DFT results

TiCu (Pm-3m), fixed ScCu cell by PET-OMat-S (machine-learned potential) => bulk modulus B 61 GPa
Heusler LiAg<sub>2</sub>In (Fm-3m) by DFT-PBEsol => bulk modulus B 76 GPa
MgCd3S3Se (R3m) by PET-OMat-S (machine-learned potential) => bulk modulus B 51 GPa
Co<sub>2</sub>NiCu (Imm2) by MACE-MPA-0 (machine-learned potential) => bulk modulus B 180 GPa
NbAs (niobium monoarsenide) (I4<sub>1</sub>md), fixed NbP cell by PET-MAD-S 1.6 (machine-learned potential) => bulk modulus B 230 GPa; vs expt.: NbAs (tetragonal, I41md): bulk modulus 179.6 GPa (powder, 300 K, high-pressure XRD)
face-centered cubic elemental ruthenium by DFT-PBE => bulk modulus B 312 GPa; vs expt.: Ru (P63/mmc): bulk modulus 320.8 GPa (298 K, isothermal)
simple cubic arsenic by DFT-PBE (remark: doubtful: the k-mesh, or the interpolation on it, may be too coarse) => bulk modulus B 79 GPa; vs expt.: As (R-3m): bulk modulus 59 GPa
L12 TiPt3 (Pm-3m) by DFT (r2SCAN) => bulk modulus B 260 GPa
Hf<sub>2</sub>ZrV<sub>2</sub>O<sub>10</sub> (R3m) by PET-OMat-S (machine-learned potential) => bulk modulus B 246 GPa
ordered In<sub>0.75</sub>Ga<sub>0.25</sub>As<sub>0.5</sub>Sb<sub>0.5</sub> (R3m) by PET-OMat-S (machine-learned potential) => bulk modulus B 43 GPa
TaNbN2 (C2) by PET-MAD-S 1.6 (machine-learned potential) => bulk modulus B 270 GPa
In<sub>2</sub>PCl (R3m) by PET-OMAD-S+D3(BJ) (machine-learned potential) => bulk modulus B 26 GPa
1T-tantalum disulphide by DFT (LDA) => bulk modulus B 61 GPa
InAl<sub>2</sub>Sb<sub>2</sub>As (P3m1) by PET-OMat-S (machine-learned potential) => bulk modulus B 49 GPa
ordered AlTe<sub>0.25</sub>Se<sub>0.5</sub>S<sub>0.25</sub> (R3m) by DFT (LDA) => bulk modulus B 31 GPa
Ag4InBi (R3) by PET-OMat-S (machine-learned potential) => bulk modulus B 61 GPa